HSE06 hybrid DFT predicts that CdSO4·H2O (space group P21/c) has an electronic permittivity of 2.60, a refractive index of 1.61, a birefringence of 0.061, a reflectance below the gap of 0.055 and an electronic polarisability of 8.12 Å³ per formula unit. In the lab, CdSO4·H2O (P21/c) shows a refractive index of 1.642 (powder, at 589 nm, greatest principal value, grain immersion in white light).
HSE06 hybrid DFT predicts that Rb2GeSi3O9 (space group P63/m) has an electronic permittivity of 2.67, a refractive index of 1.64, a birefringence of 0.012, a reflectance below the gap of 0.058 and an electronic polarisability of 16.8 Å³ per formula unit.
r2SCAN+U and HSE06 predicts that CaV4O8 (space group Cm) has an electronic permittivity of 6.44, an ionic permittivity of 14.8, a refractive index of 2.54, a birefringence of 0.398, a reflectance below the gap of 0.189 and an electronic polarisability of 22.4 Å³ per formula unit.
HSE06 hybrid DFT predicts that A-type Pr2O3 (space group P-3m1) has an electronic permittivity of 4.17, a refractive index of 2.04, a birefringence of 0.034, a reflectance below the gap of 0.117 and an electronic polarisability of 9.80 Å³ per formula unit.
HSE06 hybrid DFT predicts that LaTeF (space group P6_3/mmc) has an electronic permittivity of 6.67, a refractive index of 2.58, a birefringence of 0.133, a reflectance below the gap of 0.195 and an electronic polarisability of 11.4 Å³ per formula unit.
HSE06 hybrid DFT gives SrCaCu2O4 (space group I4/mmm) an electronic permittivity of 4.93, a refractive index of 2.22, a birefringence of 0.443, a reflectance below the gap of 0.144 and an electronic polarisability of 13.5 Å³ per formula unit.
r2SCAN+U and HSE06 gives Mn2VO3(PO4) (space group Cm) an electronic permittivity of 3.95, an ionic permittivity of 6.91, a refractive index of 1.99, a birefringence of 0.083, a reflectance below the gap of 0.109 and an electronic polarisability of 15.7 Å³ per formula unit.
r2SCAN+U and HSE06 gives Na3VF6 (space group P21/c) an electronic permittivity of 1.98, an ionic permittivity of 4.92, a refractive index of 1.41, a birefringence of 0.007, a reflectance below the gap of 0.029 and an electronic polarisability of 7.25 Å³ per formula unit.